With AM05, we obtain for KCl a volume of 31.9 Å³ per atom. As measured, KCl (Fm-3m) has a volume of 31.15 Å³/atom (diffraction). With vdW-DF-cx, we obtain for Nb3Se5Cl7 (P21/m) a volume of 24.6 Å³ per atom. In experiments on Nb3Se5Cl7 (P21/m), the volume is 24.81 Å³/atom (diffraction). With r²SCAN0, we obtain for MnNi (P4/mmm) a volume of 12.9 Å³ per atom. Experiment gives it a volume of 11.89 Å³/atom (diffraction). With LDA, we obtain for Co2FeSi (Fm-3m) a volume of 10.3 Å³ per atom. With r²SCAN, we obtain for Co2SiO4 (Pnma) a volume of 10.4 Å³ per atom. Experiment gives Co2SiO4 (Pnma) a volume of 10.56 Å³/atom (300 K, diffraction). Calculations on α-MoSi2 (I4/mmm) with vdW-DF-cx yield a volume of 13.4 Å³ per atom. Experimentally, it has a volume of 13.42 Å³/atom (diffraction). Calculations on YbAgGe (P-62m) with LDA yield a volume of 19.1 Å³ per atom. In the lab, YbAgGe (P-62m) shows a volume of 19.81 Å³/atom (diffraction). Calculations on L12 FePd3 with r²SCAN yield a volume of 14.5 Å³ per atom. Calculations on Cd3As2 (I41/acd) with vdW-DF-cx yield a volume of 25.4 Å³ per atom. Experimentally, it has a volume of 25.36 Å³/atom (100 K, diffraction). With r²SCAN+rVV10, we obtain for langasite-type Ca3Ga3TaSi2O14 a volume of 12.2 Å³ per atom. Experimentally, it has a volume of 12.35 Å³/atom (diffraction). Calculations on SrSeO4 (P2_1/c) with r²SCAN+rVV10 yield a volume of 14.3 Å³ per atom. In the lab, it shows a volume of 14.52 Å³/atom (diffraction). Calculations on CaMn2O4 (Pbcm) with SCAN yield a volume of 10.8 Å³ per atom. In experiments on it, the volume is 10.64 Å³/atom (2 K, diffraction).